formula	space group	system	functional	remark	result	measured
tetragonal NbRu₂Ni	P4/mmm	zirconium dopant on a niobium site, 1-in-8 replacement	r²SCAN	-	length of lattice vector a 3.840 angstrom; cell parameter along the c axis 3.740 angstrom; average distance from the impurity site to the 12 nearest atoms 2.732 angstrom; change in average atomic volume 0.695 %	-
(1 1 0)-oriented tetragonal Ta₄Ru₅Zn surface	P4/mmm	6.7 Å slab	HSE12	doubtful	N(E) within ~0.2 eV of EF 0.475 states/eV per atom	-
orthorhombic aurous iodide (AuI)	Fddd	chlorine dopant on an iodine site, 1-in-16 replacement	DD-r²SCANH	-	calculated largest spacing between adjacent energy levels near the Fermi level 3.117 eV; calculated energy separation between the highest filled and lowest empty states 3.117 eV	-
tetragonal TaAu₄	I4/mmm	titanium dopant on a tantalum site, 1-in-5 replacement	r²SCAN+D3(BJ)	-	ΔE_sub -0.8 eV	-
(101̄0)-oriented trigonal Ca₂IrZn₆ surface	P3̄m1	9.6 Å slab	r²SCAN	-	surface energy σ 0.8 J m-2	-
(112̄0)-oriented rhombohedral ZnAl₄As₄Se surface	R3m	8.0 Å slab	LDA	-	conduction band minimum below the vacuum level 4.3 eV	-
orthorhombic plumbic oxide (PbO₂)	Pnma	(1 0 0)-oriented surface, 12.2 Å slab	PBEsol	-	work function 7.0 eV	-
orthorhombic La₂GaAlSi₄	Amm2	-	PET-MAD-S 1.6 (machine-learned potential)	-	average volume per atom 20 Å^3/atom	-
ScHf3Pt12	P4/mmm	neutral Pt vacancy (site 2 of 5), 32-atom cell	r²SCAN	-	N(E) within ~0.4 eV of EF 0.315 states/eV per atom	-
Hf2Co2Zn	Immm	(100) surface, 8.0 Å film	mBEEF	-	N(E) within ~0.2 eV of EF 0.698 states/eV per atom	-
rhombohedral GeRhTe₃	R3̄	-	LDA	doubtful: it includes the strain energy of another functional's geometry	formation energy per atom -0.2 eV/atom	-
trigonal TaWN	P31m	neutral nitrogen vacancy defect (site 1 of 2), 27 atoms per supercell	r²SCAN	-	mean outward NN displacement Δr around the defect -0.036 angstrom; largest displacement magnitude among host-lattice atoms 0.098 angstrom	-
Sr2MnGe2O7	P-421m	-	HSE06	-	length of lattice vector a 8.296 angstrom; cell parameter along the c axis 5.337 angstrom	a = 8.287, c = 5.319 Å (295 K, powder XRD)
ScZrSnC	P63mc	(10-10) surface, 11.6 Å film	r²SCAN	-	work function 3.3 eV	-
orthorhombic MoPO₄	Cmcm	neutral molybdenum self-interstitial, 48 atoms per supercell	r²SCAN50	not the ground state; doubtful	calculated largest spacing between adjacent energy levels near the Fermi level 2.670 eV; calculated energy separation between the highest filled and lowest empty states 2.670 eV; total spin moment per cell 18 μB; largest on-site spin moment 2.946 μB	-
PtTeCl2	P21/m	Bi substituting for Pt, 1 in 8	HSE06	doubtful: it includes the strain energy of another functional's geometry	ΔE_sub 0.8 eV	-